aluminum nitride (AlN); PW91 (remark: doubtful: it includes the strain energy of another functional's geometry); energy relative to the rocksalt structure -183.4 meV/atom
HfSiO4 (F-43m); DFT (PBE); shear modulus (Hill average) 22.02 GPa; Young's modulus (Hill average) 61.83 GPa; elastic constant C11 127.0 GPa; elastic constant C12 97.57 GPa; elastic constant C44 28.86 GPa [measured: HfSiO4 (I41/amd): Young's modulus 297 GPa (powder, nanoindentation)]
monoclinic Pb3Ti3S2O2 (C2); DFT (PBE); density 7.093 g/cm³; mean distance to the nearest neighbour 2.303 Å; lattice constant a 9.790 Å; lattice constant b 7.020 Å; lattice constant c 6.644 Å; β of the conventional cell 118.0 °
trigonal Cd2BaP2 (P-3m1); HSEsol; calculated smallest direct gap 1.569 eV [measured: band gap 1.51 eV (extrapolated with Varshni's formula, for 0 K, by photoluminescence)]